Calculated properties

compound & space group & case & method & volume [Å³/atom] & experiment \\
\hline
kesterite Cu$_2$ZnSnS$_4$ & - & ε_[001] = +2%, uniaxial & DFT (PBEsol) & 19 & unstrained Cu2ZnSnS4 (I-4): volume 20.02 Å³/atom (293 K, diffraction) \\
MgZn5S6 & P3m1 & - & PET-OMat-S (machine-learned potential) & 21 & - \\
CdHg2Zn2Se5 & R3m & - & DFT (PBEsol) & 26 & - \\
orthorhombic MgZn$_3$O$_4$ & #65 & - & r2SCAN meta-GGA & 10 & - \\
AlB2P2As & Imm2 & - & DFT (PBEsol) & 15 & - \\
monoclinic Cd$_2$Sn$_3$O$_8$ & #12 & pressurized to 1.5 GPa & SevenNet-0 (machine-learned potential) & 14 & - \\
LaAuZnGa2 & I-4m2 & - & HSE12+SOC & 20 & - \\
tetragonal Tl$_2$MgGeS$_4$ & #121 & - & PET-MAD-S 1.6 (machine-learned potential) & 25 & - \\